Simulation summary

RbMgN3O6 (space group #146) | r2SCAN+D3(BJ)-ATM (remark: without LO-TO splitting) | ω_max(Γ) 1415 cm-1
intermetallic SrZn2Ga (space group #166) | DFT (PBEsol) (remark: without LO-TO splitting) | ω_max(Γ) 200 cm-1
Sr4SbTe2Cl (space group #139) | DFT (r2SCAN) (remark: without LO-TO splitting) | ω_max(Γ) 138 cm-1
tolovkite (IrSbS) | DFT (r2SCAN) (remark: without LO-TO splitting) | ω_max(Γ) 359 cm-1
TiMo2S5Se (space group #156) | GFN1-xTB (tight binding) (remark: doubtful: it relaxed to a cell whose proportions differ from the given one's by over 8%; without LO-TO splitting) | ω_max(Γ) 393 cm-1
In3Ga2P2Sb3 (space group #160), +1% uniaxial strain along [0001] | DFT (r2SCAN) (remark: without LO-TO splitting) | ω_max(Γ) 315 cm-1
Be2SnGeAs4 (space group I-4), +2% biaxial strain in the (001) plane, other dimensions held | PET-OMat-S (machine-learned potential) (remark: without LO-TO splitting) | ω_max(Γ) 502 cm-1
TiTeSe4 (space group #12), on the lattice of ZrTeSe4 | r2SCAN+D3(BJ) (remark: without LO-TO splitting) | ω_max(Γ) 245 cm-1
CaFeS2O8 (space group #12) | B3LYP (remark: without LO-TO splitting) | ω_max(Γ) 1221 cm-1
monoclinic barium bismuthate (space group #12), +1% biaxial strain in the (001) plane | SevenNet-l3i5 (machine-learned potential) (remark: without LO-TO splitting) | ω_max(Γ) 449 cm-1 [experimental value: unstrained BaBiO3 (monoclinic distorted perovskite, C2/m): highest zone-centre phonon = 570 cm⁻¹ (Raman scattering)]
intermetallic V2Ni (space group #69), -1% biaxial strain in the (010) plane | DFT (PBEsol) (remark: without LO-TO splitting) | ω_max(Γ) 300 cm-1
Ga4AlP5 (gallium aluminum phosphide) (space group #82) | PET-OMAD-S (machine-learned potential) (remark: without LO-TO splitting) | ω_max(Γ) 420 cm-1